Simulation summary

r2SCAN meta-GGA predicts that ScZrP2 (R-3m, No. 166) has a volume of 19 A^3/atom. r2SCAN meta-GGA gives LaTi2Rh (Cmcm) a volume of 22 A^3/atom. r2SCAN+rVV10 predicts that SnP2O6 (C2, No. 5) has a volume of 14 A^3/atom. r2SCAN meta-GGA gives CaRhGe (Pnma, No. 62) a volume of 19 A^3/atom. r2SCAN meta-GGA predicts that ZnP2H4 (I-42d) has a volume of 16 A^3/atom. r2SCAN meta-GGA predicts that BaLaAl6 (P4/nmm) has a volume of 24 A^3/atom. r2SCAN meta-GGA gives La3BiO4Se3 (Amm2, No. 38) a volume of 21 A^3/atom. r2SCAN meta-GGA gives Hf2In2N (P63/mmc, No. 194) (spin polarisation off) a volume of 19 A^3/atom. r2SCAN meta-GGA gives Ta3VB8 (P6/mmm, No. 191) a volume of 9 A^3/atom. r2SCAN+rVV10 predicts that Cs3Sc2I9 (P63/mmc, No. 194) has a volume of 43 A^3/atom. r2SCAN+rVV10 gives PbZrSi2O8 (Pmma, No. 51) a volume of 11 A^3/atom. r2SCAN+rVV10 gives Sr4CuGaSi2 (Amm2) a volume of 29 A^3/atom. r2SCAN meta-GGA predicts that LaGdAc2O6 (Pm, No. 6) has a volume of 17 A^3/atom. Measurements on LaAlO3 (R-3c) find a volume of 11.05 Å³/atom (diffraction). r2SCAN+rVV10 predicts that rhombohedral LaAlO3 (R-3c, No. 167) has a volume of 11 A^3/atom. r2SCAN meta-GGA predicts that MgPtF6 (R-3, No. 148) has a volume of 12 A^3/atom. r2SCAN meta-GGA predicts that RbLi3ZnO3 (Cmme) has a volume of 12 A^3/atom. r2SCAN meta-GGA gives ScNi2Ge2Si (I4/mmm) a volume of 15 A^3/atom. r2SCAN meta-GGA gives Mg2Au3TaO6 (C2/m, No. 12) a volume of 13 A^3/atom. HSE06 hybrid DFT gives BaSrMg4Sb4 (P-3m1, No. 164) a volume of 31 A^3/atom. r2SCAN meta-GGA predicts that CsGaH2 (Pnma, No. 62) has a volume of 22 A^3/atom. r2SCAN meta-GGA gives VCoNi2 (I4/mmm, No. 139) a volume of 11 A^3/atom. In experiments on CeO2 (Fm-3m), the volume is 13.18 Å³/atom (298 K, diffraction). r2SCAN meta-GGA predicts that ceria (CeO2) (Fm-3m) has a volume of 13 A^3/atom. r2SCAN meta-GGA gives YNi4As2 (P42/mnm, No. 136) a volume of 14 A^3/atom. DFT (PBE) gives KLa3Sb2 (P4/nmm) a volume of 36 A^3/atom.